TaNbN2 (space group Pm, #6), (001) biaxial strain, ε = -2% by PET-OMAD-S (machine-learned potential) -> volume per atom 10 Å3/atom
InGaN2 (space group Pmc2_1, #26) by GGA-PBEsol -> volume per atom 13 Å3/atom
Cu7Ni (space group Fm-3m, #225), (001) biaxial strain, ε = -2.4% by EAM (force field) -> volume per atom 12 Å3/atom
Heusler Co2MnGa, under uniaxial strain of +0.75% in the [110] direction by MACE-MPA-0 (machine-learned potential) -> volume per atom 12 Å3/atom
ceria (CeO2) (space group Fm-3m, #225) by SevenNet-0 (machine-learned potential) -> volume per atom 14 Å3/atom; vs measured: volume = 13.18 Å³/atom (298 K, diffraction)
CsVF4 (space group Pmmn) by PBE+U -> volume per atom 18 Å3/atom
Li4NiPdAs4 (space group C2/m), -1% biaxial strain in the (001) plane by PET-OMAD-S (machine-learned potential) -> volume per atom 17 Å3/atom
CdZnO2 (space group P-4m2, #115), (001) biaxial strain, ε = -2.4% by GGA-PBEsol -> volume per atom 14 Å3/atom
MnRuPtPd (space group Pmmm, #47) by MACE-MPA-0 (machine-learned potential) (remark: not the ground state) -> volume per atom 15 Å3/atom
face-centered cubic Au by GGA-PBE -> volume per atom 18 Å3/atom; vs measured: volume = 16.88 Å³/atom (293 K, diffraction)
Sn2SSe3 (space group P-3m1, #164), ordering with P-3m1 symmetry, 25% of pairs unlike by PBE+D3(BJ) -> volume per atom 25 Å3/atom
La3Tl (space group Pm-3m, #221), (001) biaxial strain, ε = -1.2% by GGA-PBEsol -> volume per atom 30 Å3/atom; vs measured: unstrained La3Tl (Pm-3m): volume = 32.39 Å³/atom (diffraction)
Mn2RuCoGe2 (space group P-6m2, #187) by GGA-PBEsol -> volume per atom 13 Å3/atom
double perovskite Ba2ScNbO6, (001) biaxial strain, ε = +1.6% by LDA -> volume per atom 14 Å3/atom
Co3Ni4Cu (space group P3m1, #156), (10-10) biaxial strain, ε = -3% by MACE-MPA-0 (machine-learned potential) -> volume per atom 11 Å3/atom
WMoN2 (space group P-3m1, #164), (0001) biaxial strain, ε = +1.2% by PBE+rVV10L -> volume per atom 10 Å3/atom